Simulation summary

1. HfNbN₂ (hafnium niobium nitride) [Pmma], neutral niobium-on-hafnium antisite (NbHf), 32-atom simulation cell, with respect to the elemental phases: r2SCAN+SOC (remark: doubtful: it includes the strain energy of another functional's geometry) ΔE_f 0.98 eV
2. Hf₃ScN₄ (hafnium scandium nitride) [Pm3̄m]: PET-MAD-S 1.6 (machine-learned potential) mean atomic volume 11.5 Å^3/atom
3. Mg₄CdO₅ (magnesium cadmium oxide) [R3̄m], neutral oxygen vacancy (VO) (site 1 of 3), periodic cell with 40 atoms: PBE calculated widest band gap in the vicinity of the Fermi level 1.332 eV, calculated highest occupied to lowest unoccupied eigenvalue gap 0.000 eV
4. Na2Li2TeSe [R3m], (11-20) surface, 9.4 Å film: PBE EA 1.84 eV
5. GaInNSb [P3m1], (112̄0) slab, 7.7 Å thin film: PBE+D3(BJ) calculated smallest valence-to-conduction band gap at the same k-point 0.358 eV
6. marcasite iron ditelluride, (010) slab, 6.2 Å thin film: PW91 (remark: doubtful: it includes the strain energy of another functional's geometry) E_surf 0.97 J/m²
7. Zr₂TiN₃ (zirconium titanium nitride) [I4/mmm], neutral zirconium vacancy (VZr), periodic cell with 30 atoms: r2SCAN average outward displacement of the defect's nearest neighbors 0.098 Å, maximum displacement of a host atom from its unrelaxed position 0.171 Å
8. zinc-blende ZnS [F4̄3m]: PBEsol lattice parameter a 5.358 Å, crystal density 4.207 g/cm^3, mean nearest-neighbor separation 2.320 Å, average distance from Zn to its 4 nearest neighbors 2.320 Å; vs expt.: a = 5.41 Å (cubic (c-ZnS)), density = 4.1 g/cm³ (sphalerite)
9. HfSn2Se6 [C2/m], sheet, 2 layers: PBE+D3(BJ) IP 5.79 eV
10. B2NAs [C2/m], (010) surface, 5.3 Å film: PBE+D3(BJ) calculated VBM–CBM gap 0.30 eV
11. magnesium metastannate (MgSnO₃) [R3m], substitutional aluminum on the tin site (AlSn), +2% biaxial strain in the (0001) plane (indexed on the ordered cell), 1 in 7: rev-vdW-DF2 total spin magnetic moment of the cell 1 μ_B, highest spin magnetic moment among all atomic sites 0.157 μ_B
12. MgZn₂O₃ (magnesium zinc oxide) [P3m1], substitutional lithium on the magnesium site (LiMg) (site 1 of 2), 1 out of 6: PBEsol calculated widest band gap in the vicinity of the Fermi level 1.418 eV, calculated highest occupied to lowest unoccupied eigenvalue gap 0.000 eV; vs expt.: MgZn2O3 (alloy, P63mc): band gap = 3.99 eV (film, optical transmission)
13. ZrGeO4 [I41/a]: PBEsol mean atomic volume 10.4 Å^3/atom; vs expt.: volume = 10.41 Å³/atom (diffraction)
14. TiSSe [P3m1]: PBE+D3(BJ) DOS near E_F (about ±0.4 eV) 0.276 states/eV per atom
15. As₅O₉Tl₃ [P31m], nanosheet, 2 layers thick: rev-vdW-DF2 mean nearest-neighbor separation 1.939 Å, thickness d from the bottommost to the topmost atom 8.917 Å, average spacing between adjacent layers 5.685 Å
16. Co₃Ge₂ (cobalt germanide) [P6̄m2]: PBE magnetic moment 0.43 Bohr magnetons per atom
17. wurtzite magnesium telluride, (101̄0) slab, 11.9 Å thin film: PET-OMat-S (machine-learned potential) E_surf 0.28 J/m²
18. As₂BeGe [R3m], (112̄0) slab, 7.7 Å thin film: PBE IP 4.99 eV
19. orthorhombic tridymite (SiO2) [C2221], (110) surface, 13.1 Å film: r2SCAN IP 6.71 eV; vs expt.: SiO2 (amorphous): ionisation energy = 9.4 eV
20. Bi₂S₃Sb₂Te₃, substitutional titanium on the antimony site (TiSb) (6-fold site) in a sheet, 1 out of 4: HSE03 (remark: doubtful) calculated widest band gap in the vicinity of the Fermi level 1.034 eV, total spin magnetic moment of the cell 1 μ_B
21. orthorhombic LaScO3 [Pnma], (001) surface, 11.3 Å film: PBE IP 5.32 eV
22. CoNiSi₂ (cobalt nickel silicide) [Pmc2₁], (010) slab, 23.0 Å thin film: PBEsol vacuum work function 4.25 eV
23. LaNi₂Ge₂ (lanthanum nickel germanide) [I4/mmm], (100) slab, 6.2 Å thin film: r2SCAN vacuum work function 3.84 eV
24. InGa₄P₅ (indium gallium phosphide) [Imm2]: PET-OMAD-S (machine-learned potential) bulk modulus 75 GPa